First-principles data

GaAl$_{2}$PAs$_{2}$ (Cm), neutral P antisite on the Ga site (PGa), relative to the pure elements, supercell of 36 atoms by r2SCAN+D4 (remark: doubtful: it includes the strain energy of another functional's geometry) -> formation energy 2.89 eV
Cd5SSe2Te2 (R3m) by PET-MAD-S 1.6 (machine-learned potential) -> formation energy -0.67 eV per atom
B5P3As2 (Imm2), S substituting for P (site 2 of 2), 1 in 9 by DFT (LDA) (remark: doubtful: it includes the strain energy of another functional's geometry) -> substitution energy 1.57 eV
ordered Sn$_{0.75}$Si$_{0.25}$ (P$\bar{4}$m2) by DFT (PBEsol) -> bulk modulus 50 GPa
SnGeO4 (I41md), (110) surface, 9.4 Å film by PBE+D3 (remark: doubtful: it includes the strain energy of another functional's geometry) -> surface energy 1.09 J/m²
SnPbSTe (Cm), (010) surface plane, film 4.4 angstroms in thickness by hybrid DFT (HSE06) -> electron affinity 3.29 eV
Bi4Sb2STe8 (P-1), Sn substituting for Bi (next to 2 S and 4 Te), 1 in 8 by DFT (LDA) -> computed gap between filled and empty levels 0.000 eV
BiSb$_{3}$Te$_{6}$ (Cm), isolated sheet, 1L by DFT (LDA) -> computed band gap 0.78 eV; vs expt.: bulk BiSb3Te6 (alloy, R-3m): band gap 0.17 eV (FTIR absorption edge)
HfZrCN (P3m1), neutral interstitial H (H$_{\mathrm{i}}$), relative to the pure elements, supercell of 36 atoms by vdW-DF-cx (remark: doubtful: it includes the strain energy of another functional's geometry) -> formation energy 0.45 eV
NiAl5 (Cmmm) by DFT (PBE) -> lattice constant a 3.892 Å, lattice constant b 11.81 Å, lattice constant c 3.913 Å, density 3.575 g/cm³, mean distance to the nearest neighbour 2.703 Å, shortest distance between two atoms 2.695 Å
SbNi$_{2}$AlO$_{6}$ (R3), neutral Ni vacancy defect (VNi) (site 1 of 2), simulation box of 40 atoms by DFT (PBE) -> net spin moment of the cell 0.000 μB, largest spin moment on one atom 1.485 μB
WMoS3Te (P3m1), In substituting for W, 1 in 4 by r2SCAN+rVV10 (remark: doubtful: it includes the strain energy of another functional's geometry) -> substitution energy 4.15 eV
ordered CdS$_{0.5}$Se$_{0.5}$ (P4/nmm), (100) surface plane, film 4.0 angstroms in thickness by DFT (LDA) -> computed band gap 0.79 eV
HfTiSiGe (Pm) by DFT (PBEsol) -> density of states within about 0.2 eV of the Fermi level 0.333 states/eV per atom
Sb$_{8}$Se$_{6}$TeS$_{5}$, isolated sheet by DFT (PBE) -> hole mass (harmonic mean over directions) 0.589 m_e
BiSbSTe$_{2}$, As substituting for Te (AsTe) (next to 3 Sb) in a sheet, with 25% arsenic by SCAN (remark: doubtful: the k-mesh, or the interpolation on it, may be too coarse) -> work function 5.18 eV